Calculations on Pd2Au in Immm, orthorhombic with PET-OMat-S (machine-learned potential) yield a cell volume per atom of 16.1 A^3/atom.
With HSE, we obtain for Ti3Fe2In in P4/mmm, tetragonal a cell volume per atom of 14.8 A^3/atom.
Calculations on CaMnS2O8 in C2/m, monoclinic with optB88-vdW yield a formation energy of -2.01 eV per atom.
Calculations on SnPb2O4 in P1, triclinic with r2SCAN+rVV10 yield a minimum optical phonon frequency ω_min at the Γ point (imaginary modes negative) of 52.03 cm⁻¹.
With GGA-PBEsol, we obtain for SrAu2Te2 in I4/mmm a K_0 of 59 GPa.
Calculations on TiAsPO6F2 in P3m1, trigonal with HLE17 (remark: doubtful) yield a directionally averaged hole effective mass (harmonic mean) of 2.425 mₑ.
With PET-MAD-S 1.6 (machine-learned potential), we obtain for PbGe2S2Se in Cmc2_1, orthorhombic a cell volume per atom of 26.2 A^3/atom.
Calculations on Cs2CdS2 in Ibam, orthorhombic (+1.6% (010) biaxial strain, out-of-plane dimension fixed) with GGA-PBEsol (remark: without LO-TO splitting) yield a top zone-centre optical mode of 261 cm⁻¹.
With HSE, we obtain for B19 CdAu in Pmma (on the lattice of ZrAu) a calculated VBM–CBM gap of 0.00 eV.
Calculations on Sr2Li2SiGe in P4mm, tetragonal with GGA-PBEsol yield a cell volume per atom of 23.7 A^3/atom.
Calculations on Cr2Pt in Fd-3m, cubic with PET-OMat-S (machine-learned potential) yield a minimum optical phonon frequency ω_min at the Γ point (imaginary modes negative) of 115.1 cm⁻¹.
With r²SCAN, we obtain for Al4P3Sb in R3m (+2.4% uniaxial strain along [0001], other dimensions held) a mean nearest-neighbour distance of 2.430 Å, a shortest Sb–neighbor distance in the first coordination shell of 2.574 Å and a maximum first-shell Sb–neighbour separation r_max of 2.700 Å.
With PET-MAD-S 1.6 (machine-learned potential), we obtain for NaCu2VSe4 in P-42m a polycrystalline shear modulus in the Voigt-Reuss-Hill approximation of 7.36 GPa, a Young's modulus (Voigt–Reuss–Hill average) of 20.02 GPa, a C11 of 59.00 GPa, a C12 of 13.27 GPa, a C13 of 8.14 GPa and a C33 of 40.48 GPa.
With HSE, we obtain for CdVPd2 in P4/mmm (on the lattice of MgVPd2) a D(E) averaged from about 0.2 eV below to about 0.2 eV above E_F of 0.513 states/eV per atom and a mean Fermi speed of 5.228 10⁵ m/s.
With vdW-DF2, we obtain for Zr3NiO in Cmcm (-1% biaxial strain in the (001) plane) a D(E) averaged from about 0.2 eV below to about 0.2 eV above E_F of 0.748 states/eV per atom, an E(ε) − E(0) of 2.830 meV atom⁻¹ and an average in-plane stress (tensile positive) of -2.653 GPa.
With r²SCAN, we obtain for LiTlCl2 in Cmcm, orthorhombic (-3% (010) biaxial strain) a cell volume per atom of 24.9 A^3/atom.
With GGA-PBEsol, we obtain for MgCd2Zn3Te6 in Pmm2, orthorhombic a directionally averaged hole effective mass (harmonic mean) of 0.227 mₑ, a polycrystalline shear modulus in the Voigt-Reuss-Hill approximation of 17.32 GPa, a Young's modulus (Voigt–Reuss–Hill average) of 45.99 GPa, a VRH Poisson's ratio of 0.328 and a v_L (polycrystal) of 3.523 km s⁻¹.
Calculations on MgPtCu2 in P4/mmm with TM yield a formation energy of -0.33 eV per atom.
Calculations on Au5Cu in P-3m1 with r2SCAN+SOC yield a cell volume per atom of 16.5 A^3/atom.
Calculations on Sc3Pd2Mg in P4/mmm with r²SCAN yield a D(E) averaged from about 0.2 eV below to about 0.2 eV above E_F of 0.642 states/eV per atom, a ħω_p (directional average) of 4.562 eV, a Drude plasma frequency for light polarized in the basal plane of 5.041 eV, a bare c-axis plasma frequency ω_p,c of 3.408 eV, an orientation-averaged ρλ product of 12.06 10⁻¹⁶ Ω m² and a ρλ perpendicular to the c-axis of 10.18 10⁻¹⁶ Ω m².
With PBEsol+D3(BJ), we obtain for SiGe3S4Se4 in P1, triclinic (remark: doubtful: it includes the strain energy of another functional's geometry) an energy of mixing ΔE_mix (reference states: GeSSe and SiSSe, both in space group Cc) of -1.822 meV atom⁻¹.
Calculations on Pb2HfZrO6 in R3, rhombohedral with GGA-PBEsol yield a ρ of 7.864 g/cm³, a mean nearest-neighbour distance of 2.123 Å, a cell parameter a of 5.533 Å, a mean bond length at the Hf site for 6-fold coordination of 2.084 Å and a mean bond length at the Zr site for 6-fold coordination of 2.098 Å.
Calculations on MoAs2 in C2/m, monoclinic (10 GPa) with r²SCAN yield a maximum first-shell Mo–neighbour separation r_max of 3.244 Å and a (V − V_0)/V_0 of -5.700 %.
With r²SCAN, we obtain for Li3NbO4 in I4/mmm, tetragonal a cell volume per atom of 8.9 A^3/atom. In experiments on Li3NbO4 (C2/m), the volume is 9.48 Å³/atom (300 K, diffraction).
Calculations on YV2Ga2 in I4/mmm, tetragonal with r2SCAN+SOC yield a calculated VBM–CBM gap of 0.00 eV.
With HISS, we obtain for PtSBr2 in P21/m (-1% biaxial strain in the (100) plane) a calculated minimum direct band gap of 2.646 eV.
With LDA, we obtain for V3Si in Pm-3m a D(E) averaged from about 0.2 eV below to about 0.2 eV above E_F of 1.384 states/eV per atom and a mean Fermi speed of 1.846 10⁵ m/s.
Calculations on Ag2ZnSiSSe3 in Cm, monoclinic (-1.6% (100) biaxial strain) with HSE yield a calculated VBM–CBM gap of 1.61 eV.
Calculations on Ta2CuCS2 in P3m1, trigonal with r²SCAN yield a (ρλ)_c of 125.6 10⁻¹⁶ Ω m².
Calculations on Ba4Au4BiSb3 in P-43m, cubic with r²SCAN (remark: without LO-TO splitting) yield a top zone-centre optical mode of 122 cm⁻¹.
Calculations on TiAg2 in Cmcm (on the lattice of TiCu2) with GGA-PBEsol (remark: doubtful) yield a ħω_p (directional average) of 1.542 eV.
With r²SCAN, we obtain for Ti2Ru6B in Fm-3m a cell volume per atom of 13.4 A^3/atom.